Mn5Co6Ga (space group Cmmm, no. 65)
functional: r2SCAN meta-GGA
mean atomic volume: 11.4 Å³ per atom

Tl2GeSe3 (space group P-1, no. 2), ε_biax = +1.5% in the (001) plane
functional: DFT (PBEsol)
mean atomic volume: 28.7 Å³ per atom

CaNi2Ga (space group P63/mmc, no. 194)
functional: PET-OMat-S (machine-learned potential)
mean atomic volume: 17.9 Å³ per atom

IrPd2Ge4 (space group P-1, no. 2)
functional: r2SCAN meta-GGA
mean atomic volume: 16.7 Å³ per atom

TaCoNiPt (space group F-43m, no. 216)
functional: r2SCAN meta-GGA
mean atomic volume: 13.2 Å³ per atom

Ca2Ta2O7 (space group Fd-3m, no. 227), uniaxial strain ε = +0.5% along [110]
functional: DFT (PBEsol)
mean atomic volume: 12.9 Å³ per atom
experimental value: unstrained Ca2Ta2O7 (Fd-3m): volume 12.67 Å³/atom (diffraction)

Cs2Ag3I2Br3 (space group C2/m)
functional: SevenNet-0 (machine-learned potential)
mean atomic volume: 39.2 Å³ per atom

antifluorite Be2Si
functional: TM
mean atomic volume: 12.0 Å³ per atom

Li2InBiBr6 (space group R-3, no. 148)
functional: DFT (PBEsol)
mean atomic volume: 31.9 Å³ per atom

MgCdSe2 (space group P3m1, no. 156)
functional: PET-OMAD-S (machine-learned potential)
mean atomic volume: 27.2 Å³ per atom

CsNaBr2 (space group P4/nmm, no. 129), ε_biax = -1.5% in the (001) plane
functional: PET-OMAD-S (machine-learned potential)
mean atomic volume: 36.6 Å³ per atom

Pd2In3 (space group P63/mmc)
functional: r2SCAN meta-GGA
mean atomic volume: 21.4 Å³ per atom

KAlSe2 (space group I4/mcm), +2.4% biaxial strain in the (001) plane
functional: HSE06 hybrid DFT
mean atomic volume: 27.7 Å³ per atom

Tl2SeCl4Br2 (space group I4/mmm)
functional: r2SCAN meta-GGA
mean atomic volume: 28.5 Å³ per atom

NbNi2 (space group P63/mmc, no. 194)
functional: DFT (PBEsol)
mean atomic volume: 12.5 Å³ per atom

InSbS3 (space group Cmc21)
functional: HSE06+D3
mean atomic volume: 24.0 Å³ per atom

TiIrCu4 (space group F-43m), +1.2% biaxial strain in the (001) plane
functional: r2SCAN meta-GGA
mean atomic volume: 12.6 Å³ per atom

Ru3Zn (space group Imm2, no. 44)
functional: DFT-LDA
mean atomic volume: 13.2 Å³ per atom

Ni5Pd (space group P4/mmm, no. 123)
functional: r2SCAN meta-GGA
mean atomic volume: 11.3 Å³ per atom

Hf2Rh3 (space group I4/mmm, no. 139)
functional: PET-OMat-S (machine-learned potential)
mean atomic volume: 16.9 Å³ per atom

Hf3PtSe8 (space group P-1, no. 2), C2/m atomic arrangement
functional: PET-OMAD-S+D3(BJ) (machine-learned potential)
mean atomic volume: 21.9 Å³ per atom

tetragonal InTe (space group I4/mcm)
functional: r2SCAN+SOC
mean atomic volume: 33.3 Å³ per atom
experimental value: InTe (Fm-3m): volume 29.22 Å³/atom (diffraction)

Rh (space group R-3m)
functional: PET-OMat-S (machine-learned potential)
mean atomic volume: 14.1 Å³ per atom
experimental value: Rh (Fm-3m): volume 13.75 Å³/atom (diffraction)

MnNi5 (space group Cmmm)
functional: MACE-MPA-0 (machine-learned potential)
mean atomic volume: 11.3 Å³ per atom